First-principles data

According to DFT-HSE06, eulytine (Bi4Si3O12) has a cell volume per atom of 14.6 Å³ per atom. Experimentally, it has a volume of 14.38 Å³/atom (diffraction).

At the SCAN level, full-Heusler SnMnPd2 shows a cell volume per atom of 16.1 Å³ per atom. Experiment gives it a volume of 16.25 Å³/atom (diffraction).

According to rVV10, KSb5S8 (Pc) has an a of 8.369 angstrom, a length of lattice vector b of 19.650 angstrom, a c-axis length of 12.159 angstrom and a beta of 131.68 deg.

At the DFT-HSE06 level, CsNO3-II shows an a of 11.075 angstrom and a c-axis length of 7.841 angstrom. When CsNO3 (P31) is measured, a = 10.95, c = 7.716 Å (II (trigonal), 298 K).

At the B3LYP level, trirutile CoSb2O6 shows an a of 4.710 angstrom and a c-axis length of 9.373 angstrom. As measured, it has a = 4.649, c = 9.276 Å (powder, neutron diffraction).

At the optB88-vdW level, B1 NbC (remark: the same as its TO mode, since it is a metal in this method) shows a longitudinal-optical (LO) phonon frequency at the Brillouin zone center of 513 cm-1.

According to LAK, AuI (P4_2/ncm) (remark: it relaxed far from the starting structure) has a cell volume per atom of 38.5 Å³ per atom. As measured, it has a volume of 32.48 Å³/atom (diffraction).

At the DFT-r2SCAN level, Sn5Ba (P6/mmm) shows a cell volume per atom of 30.4 Å³ per atom.

At the BEEF-vdW level, AlB2-type VB2 (P6/mmm) shows a bulk modulus B of 285 GPa. As measured, it has a bulk modulus of 286 GPa.

According to SCAN, fluorite CaF2 has an a of 5.415 angstrom. Experiment gives it a = 5.46 Å (host lattice for dilute Eu2+ doping).

At the r²SCAN+rVV10, corrected for spin-orbit coupling level, Tl6SeI4 (P4/mnc) shows a computed band gap E_g of 1.43 eV. In the lab, it shows a band gap of 1.86 eV (single crystal, indirect).

According to revPBE+D3, Ba5Nb4O15 (P-3m1) has an a of 5.811 angstrom and a c-axis length of 11.811 angstrom. Experimentally, it has a = 5.788, c = 11.778 Å (5H).

According to PBE+D3, SrB4O7 (Pmn2_1) has an a of 10.747 angstrom, a length of lattice vector b of 4.440 angstrom and a c-axis length of 4.251 angstrom. Experimentally, it has a = 10.706, b = 4.431, c = 4.237 Å (diffraction, on the paper's own axes).

At the AM05 level, Heusler GaMnRu2 (Fm-3m) shows a spin contribution to the Mn magnetic moment of 2.49 Bohr magnetons.

At the DFT-HSE06 level, Au2Ti (I4/mmm) shows a ΔH_f of -0.46 eV per atom.

According to r²SCAN+D4, SnTiRh2 (I4/mmm) has an a of 4.107 angstrom and a c-axis length of 7.294 angstrom.